DFT results

compound & space group & system & functional & remark & result & lab value \\
\hline
InAl3N4 & R3m & - & DFT-LDA & doubtful: it includes the strain energy of another functional's geometry & formation energy -1.24 eV per atom & - \\
SrSiVBiO$_{8}$ & P3 & - & GGA-PBEsol & - & lattice constant a 5.121 Å; lattice constant c 6.968 Å; density 5.284 g/cm³; mean distance to the nearest neighbour 1.852 Å & - \\
Al$_{4}$In$_{2}$CdLa & P4/mmm & +3% uniaxial strain along [110] & DFT-LDA & - & density of states within about 0.2 eV of the Fermi level 0.362 states/eV per atom; energy relative to the unstrained cell 2.767 meV/atom; uniaxial stress, positive in tension 1.306 GPa & - \\
AgZr$_{4}$Hf & P4/mmm & - & PET-OMat-S (machine-learned potential) & - & lowest optical phonon at the zone centre (negative if imaginary) 60.29 cm⁻¹ & - \\
Sc9Al3O2 & P-3m1 & - & r2SCAN meta-GGA & doubtful: the average over energy may be far from the value at the Fermi level itself, and can even change the other way & density of states within about 0.4 eV of the Fermi level 0.850 states/eV per atom & - \\
Pd$_{7}$V & I4/mmm & - & SevenNet-l3i5 (machine-learned potential) & - & formation energy -0.16 eV per atom & - \\
gallium(III) arsenate & C222$_{1}$ & - & GGA-PBEsol & - & volume 15.0 Å³ per atom & GaAsO4 (P3121): volume = 13.63 Å³/atom (293 K, diffraction) \\
GaRe$_{5}$ & Cmmm & - & r2SCAN meta-GGA & - & volume 14.7 Å³ per atom & - \\
NiAl3 & Pmmm & -0.8% biaxial strain in the (001) plane & r2SCAN meta-GGA & - & volume 13.7 Å³ per atom & - \\
C20H14N2S6 & P21/c & at 3 GPa & HSE06+D3(BJ) & - & calculated band gap 1.31 eV & - \\
Ti3Fe4In & P4/mmm & - & HSE06 hybrid DFT & - & density of states within about 0.2 eV of the Fermi level 0.212 states/eV per atom & - \\
Cu4Al2InBS8 & C2 & +1% biaxial strain in the (001) plane & r2SCAN meta-GGA & - & hole mass (harmonic mean over directions) 0.931 m_e; energy relative to the unstrained cell 1.684 meV/atom; mean in-plane stress, positive in tension 1.602 GPa & - \\
FeCo & P$\bar{3}$m1 & - & PBEsol+DMFT & not the ground state & largest lasting moment of a d shell in the paramagnet 1.567 μB; largest instantaneous moment of a d shell 2.313 μB; mass enhancement of the quasiparticles 2.688 & - \\
D022 Pd$_{3}$Nb & - & at 8 GPa & AM05 & - & density of states within about 0.2 eV of the Fermi level 0.446 states/eV per atom; mean Fermi velocity 4.729 10⁵ m/s & - \\
Ge$_{2}$Si & P6$_{3}$/mmc & on the lattice of Ni2Si & revTPSS & - & density of states within about 0.2 eV of the Fermi level 0.368 states/eV per atom & - \\
ZrSe$_{2}$O$_{6}$ & P$\bar{3}$m1 & - & r2SCAN+D3(BJ) & - & volume 15.7 Å³ per atom & - \\
Sn$_{2}$AgSb & R$\bar{3}$m & P2/m order with 50% unlike pairs & PET-MAD-S 1.6 (machine-learned potential) & - & volume 26.1 Å³ per atom & - \\
Pt$_{3}$WSe$_{8}$ & C2/m & - & SevenNet-l3i5 (machine-learned potential) & doubtful: it includes the strain energy of another functional's geometry & formation energy -0.32 eV per atom & - \\
SnHfCd$_{2}$Cu$_{4}$S$_{8}$ & Amm2 & -1.6% uniaxial strain along [100] & HSE06 hybrid DFT & - & longest distance from Hf to its first shell of neighbours 2.398 Å; mean transverse strain 0.556 % & - \\
HgInAu$_{4}$Ag$_{2}$Mg$_{4}$ & P2/m & - & DFT-LDA & - & density of states within about 0.4 eV of the Fermi level 0.250 states/eV per atom & - \\
orthorhombic dibismuth triselenide & - & +0.75% biaxial strain in the (001) plane & MACE-MPA-0 (machine-learned potential) & - & energy relative to the unstrained cell 0.459 meV/atom; mean in-plane stress, positive in tension 0.322 GPa & - \\
Ga$_{7}$InSe$_{7}$S & P3m1 & +3% biaxial strain in the (0001) plane & r2SCAN+D3(BJ) & - & lattice constant a 3.875 Å; lattice constant c 31.65 Å; density 4.791 g/cm³; mean distance to the nearest neighbour 2.481 Å; shortest distance from In to its first shell of neighbours 2.609 Å; longest distance from In to its first shell of neighbours 2.612 Å & - \\
Fe2Ni9Si & P4/mmm & - & r2SCAN meta-GGA & - & net magnetic moment 0.95 μB per atom & - \\
carbon dioxide & P4$_{2}$/mnm & at 2 GPa & sX-LDA & - & mean electron effective mass 0.66 electron masses & - \\